DFT (r2SCAN) run on Ba2MgIn7 (P-4m2, No. 115) finished: formation energy = -0.51 eV per atom
DFT (r2SCAN) run on Pb2CuPuO8 (C2/m, No. 12) finished: formation energy = -1.45 eV per atom
DFT (r2SCAN) run on CuAu5Ge (C2/c) finished: formation energy = 0.07 eV per atom
DFT (r2SCAN) run on Ag11Sb3 (Amm2, No. 38) finished: formation energy = 0.04 eV per atom
r2SCAN+U run on CuGaCrO4 (C2221, No. 20) finished: formation energy = -1.84 eV per atom
DFT (r2SCAN) run on Ca2Ir2In3 (C2/m, No. 12) finished: formation energy = -0.53 eV per atom
r2SCAN+rVV10 run on NaAg2HfF8 (P2/m) finished: formation energy = -2.70 eV per atom
DFT (r2SCAN) run on Ni2Cu3Zn3 (Pmmm) finished: formation energy = -0.14 eV per atom
DFT (r2SCAN) run on CsAg(BF4)2 (R-3, No. 148) finished: formation energy = -2.87 eV per atom
r2SCAN+rVV10 run on GdScCCl2 (P3m1) finished: formation energy = -1.78 eV per atom
r2SCAN+U run on orthorhombic perovskite TbFeO3 finished: formation energy = -2.89 eV per atom; vs experiment: formation enthalpy -1384 kJ/mol (compiled experimental thermochemistry)
DFT (r2SCAN) run on V3SiC (Cmcm) finished: formation energy = -0.63 eV per atom